We ran GGA-PBE on orthorhombic lanthanum indate (Pnma) (-1.5% uniaxial strain parallel to [010]) and found that its a-axis length is 6.041 Å, its b lattice parameter is 8.221 Å, its cell length c is 5.795 Å, its calculated density is 6.963 g/cm³, its nearest-neighbor distance averaged over all atoms is 2.231 Å and its shortest center-to-vertex distance in the O coordination polyhedron is 2.193 Å. Measurements on LaInO3 (Pnma) find a = 5.933, b = 8.22, c = 5.712 Å (powder XRD, on the paper's own axes).